At the PET-OMAD-S (machine-learned potential) level, BaPtSi (space group P213) shows an E_form of -1.0 eV per atom. At the PET-OMat-S (machine-learned potential) level, Ge2ScGaTe5 (space group P3m1) (remark: doubtful: it includes the strain energy of another functional's geometry) shows an E_form of -0.4 eV per atom. At the DFT (PBE) level, PbGe2Se3 (space group P-3m1, trigonal) (+1.6% biaxial strain in the (0001) plane, other dimensions held) shows an average nearest-neighbour interatomic distance of 2.923 Å, a smallest first-neighbour distance of selenium of 2.887 Å and a longest Se–neighbour distance in the first coordination sphere of 3.098 Å. According to PBE0, Bi2NaKO6 (space group R3, rhombohedral) has a calculated E_g (direct) of 3.114 eV. At the DFT (PBE) level, PdCo2Mn (space group P4mm, tetragonal) shows a mean atomic volume of 13 A^3/atom. According to GFN1-xTB (tight binding), Co4GeSi3 (space group R3) (-2% biaxial strain in the (10-10) plane) has a mean atomic volume of 11 A^3/atom. At the PET-OMat-S (machine-learned potential) level, TaNbP8 (space group P4/mmm) shows a G_Hill of 60.68 GPa, a Young's modulus E in the Hill approximation of 153.2 GPa, a ν_VRH of 0.262, a longitudinal sound speed in the polycrystalline material of 6.080 km/s, a transverse sound velocity v_t of the polycrystalline aggregate of 3.451 km/s and an elastic Debye temperature θ_D of 444.3 K. At the DFT (PBE) level, Pt6GeSi2 (space group P31m, trigonal) shows a N(E) within ~0.2 eV of E_F of 0.176 states/eV per atom. At the PET-OMAD-S (machine-learned potential) level, Sn2SiGe3N8 (space group Cm, monoclinic) shows a G_Hill of 140.8 GPa, a Young's modulus E in the Hill approximation of 345.4 GPa, a ν_VRH of 0.226, an empirically estimated Vickers hardness of 21.26 GPa, a longitudinal sound speed in the polycrystalline material of 7.782 km/s and a transverse sound velocity v_t of the polycrystalline aggregate of 4.628 km/s. At the DFT (PBEsol) level, Sc3GaN4 (space group Pm, monoclinic) shows an avg. NN distance at the Sc site (4 neighbors) of 2.133 Å. According to r²SCAN+SOC, NbLi7O6 (space group R3, rhombohedral) has a mean atomic volume of 9 A^3/atom. At the PBE0@PBE level, CsCl-type caesium bromide shows a calculated E_g (direct) of 6.167 eV. When CsBr (Pm-3m) is measured, the band gap is 7.3 eV. At the PBE+D3(BJ) level, ZrWS2Se2 (space group Pm, monoclinic) shows a N(E) within ~0.4 eV of E_F of 0.546 states/eV per atom. According to DFT (PBEsol), MnFeNi2 (space group I-4m2) (remark: not the ground state) has a N(E) within ~0.2 eV of E_F of 1.499 states/eV per atom, a mean Fermi speed of 2.185 10⁵ m/s, a spin polarization ratio near the Fermi energy of -2.20 % and a largest atomic spin magnetic moment of 0.900 Bohr magnetons. According to DFT (PBEsol), HfSiC2 (space group R3m, rhombohedral) has an E_form of 0.0 eV per atom. According to DFT (PBE), rutile hafnium dioxide has an E_form of -3.4 eV per atom. Experimentally, HfO2 (phase not stated) has a formation enthalpy of -273.6 kcal/mol (298.15 K, combustion calorimetry). According to DFT (PBEsol), AlScN2 (space group Pna21, orthorhombic) has a density of 3.485 g/cm3, an average nearest-neighbour interatomic distance of 1.931 Å, a lattice parameter a of 5.802 Å, a b lattice parameter of 6.848 Å, a c-axis lattice parameter of 4.796 Å and a shortest interatomic distance involving Al of 1.876 Å. According to DFT (PBE), Al6AsP2Sb3 (space group Cm, monoclinic) has an electron effective mass m* of 0.13 mₑ. At the MACE-MPA-0 (machine-learned potential) level, bcc tantalum metal shows a K_0 of 203 GPa. In the lab, it shows a bulk modulus of 200 GPa (298 K, isothermal). At the PBE+D3(BJ) level, Ga2SeS (space group P63mc, hexagonal) (+1% uniaxial strain along [1-100]) shows a mean transverse strain ε_trans of -0.226 %. According to DFT (PBE), MnP-type FeAs (space group Pnma) (+1.5% biaxial strain in the (100) plane, other dimensions held) has a magnetic moment per atom of 0.0 Bohr magnetons per atom. According to r2SCAN meta-GGA, CuAu-ordered InGaSb2 (space group P-4m2) has a K_0 of 47 GPa. According to DFT (PBE), MoSeTe (space group P63mc, hexagonal) has a calculated band gap of 0.5 eV. According to DFT (PBEsol), YCo2Ge2 (space group I4/mmm) has a lattice parameter a of 3.902 Å, a c-axis lattice parameter of 10.02 Å, a density of 7.667 g/cm3 and an average nearest-neighbour interatomic distance of 2.451 Å. Measurements on YCo2Ge2 (I4/mmm) find a = 3.97, c = 10.06 Å (ThCr2Si2-type tetragonal, 300 K, powder x-ray diffraction). According to r2SCAN meta-GGA, rock-salt thorium nitride has a K_0 of 186 GPa. As measured, it has a bulk modulus of 175 GPa (NaCl-type, synchrotron XRD). At the DFT (PBEsol) level, Sc4GeO8 (space group C2/m, monoclinic) (on the lattice of Ga4GeO8) shows an electron effective mass m* of 2.04 mₑ. According to PET-MAD-S 1.6+D3(BJ) (machine-learned potential), AlCuCl2Br2 (space group Cm, monoclinic) (remark: without LO-TO splitting) has a highest phonon wavenumber at q = 0 (without LO–TO splitting) of 382 1/cm. At the PET-OMAD-S (machine-learned potential) level, Hf2SrBaO6 (space group P4/mmm, tetragonal) (+1% biaxial strain in the (110) plane) shows a mean atomic volume of 14 A^3/atom. According to PBE+U, GdNi2Si3 (space group I4/mmm) has a largest atomic spin magnetic moment of 6.900 Bohr magnetons. According to WC, cubic perovskite rubidium magnesium trifluoride (space group Pm-3m, cubic) has an E_form of -3.3 eV per atom. According to r2SCAN meta-GGA, Sn2P (space group I41/amd) (+2.25% biaxial strain in the (001) plane) has a N(E) within ~0.2 eV of E_F of 0.359 states/eV per atom. According to RPBE, wurtzite cadmium(II) selenide has a mean atomic volume of 31 A^3/atom. As measured, it has a volume of 28.05 Å³/atom (diffraction).